Calculated properties

V₃Cr₃Ge₂ (Pmm2, no. 25) | DFT (r2SCAN) | lattice constant a 4.627 Å | lattice constant b 4.632 Å | lattice constant c 4.630 Å | density 7.598 g/cm³ | mean distance to the nearest neighbour 2.375 Å | shortest distance from V to its first shell of neighbours 2.306 Å
AuAgCu₂In₂ (P3m1, no. 156) | PET-OMat-S (machine-learned potential) | lowest optical phonon at the zone centre (negative if imaginary) 36.32 cm⁻¹
BaCF (C2/m), +1.5% shear strain between [100] and [010] | DFT (r2SCAN) (remark: doubtful) | mean electron mass 0.89 electron masses
ScSiIO6 (P312) | MACE-MPA-0 (machine-learned potential) (remark: without LO-TO splitting) | top optical phonon 689 cm⁻¹
shandite-type Rh₃Pb₂S₂, biaxial ε_∥ = -0.8%, (0001) plane | TPSS | density of states within about 0.2 eV of the Fermi level 0.512 states/eV per atom
WMoCo (P3m1) | optB88-vdW+SOC | net moment 0.32 μB per atom
Ti₂InAl (P4/mmm, no. 123), biaxial ε_∥ = -0.8%, (100) plane | r2SCAN+SOC | density of states within about 0.2 eV of the Fermi level 0.748 states/eV per atom | mean Fermi velocity 3.360 10⁵ m/s | energy relative to the unstrained cell 1.701 meV/atom | mean in-plane stress, positive in tension -1.941 GPa
SrMg₂Ag₂ (I4/mmm, no. 139) | MS-PBEl | volume 25.4 Å³ per atom
Ga₄NAs₃ (Cm, no. 8), under 5 GPa | DFT (r2SCAN) | volume 18.5 Å³ per atom
Rb₂KCu₃As₂ (R-3m, no. 166) | r2SCAN+D3(BJ) (remark: doubtful: it includes the strain energy of another functional's geometry) | energy of formation -0.33 eV per atom
C2F3N (P21/c), at 1.5 GPa | DD-PBE0 | theoretical band gap 11.91 eV
LaLuV2O8 (I-4m2) | MACE-MPA-0 (machine-learned potential) | volume 14.4 Å³ per atom
Sc₄GeSe₃ (Cmmm, no. 65) | HISS | lowest optical phonon at the zone centre (negative if imaginary) 97.10 cm⁻¹
Cu₂FeAlO₄ (P-3m1, no. 164) | PET-OMat-S (machine-learned potential) | elastic constant C44 30.55 GPa | Poisson's ratio (Hill average) 0.286 | longitudinal speed of sound in a polycrystal 6.672 km/s | transverse speed of sound in a polycrystal 3.652 km/s | elastic Debye temperature 554.5 K
GeSc₂S₂Te₂ (Imm2, no. 44), -0.75% uniaxial deformation along [010] | PET-MAD-S 1.6 (machine-learned potential) | volume 25.1 Å³ per atom
Ga2InPAs2 (Imm2) | rSCAN | mean electron mass 0.06 electron masses
PdIn (Pm-3m), +3% biaxial strain in the (111) plane, other dimensions held | mTASK | density of states within about 0.2 eV of the Fermi level 0.343 states/eV per atom | mean Fermi velocity 10.54 10⁵ m/s
ZrNb3Se8 (R-3m), on the lattice of ZrTi3Se8 | r2SCAN+rVV10 | mean distance to the nearest neighbour 2.625 Å | mean distance from the Nb site to its 6 nearest neighbours 2.621 Å
Ti4GeSSe9 (Cm) | r2SCAN+D3(BJ) | density of states within about 0.4 eV of the Fermi level 0.258 states/eV per atom
Pd2PtNi5 (Cmmm) | BEEF-vdW | theoretical band gap 0.00 eV
V₃Pd₂Pt (P4/mmm, no. 123), +2.4% uniaxial deformation along [110] | hybrid DFT (HSE06) | volume 13.8 Å³ per atom
PdTe2 (P-3m1) | DFT-LDA | volume 23.5 Å³ per atom [expt.: volume 23.90 Å³/atom (113 K, diffraction)]
Cd₂ZnSe₂Te (P3m1, no. 156) | MACE-MPA-0 (machine-learned potential) | bulk modulus 42 GPa
Mg₃Pb₄S₇ (R-3m, no. 166), under 3 GPa | DFT (r2SCAN) | density of states within about 0.4 eV of the Fermi level 0.038 states/eV per atom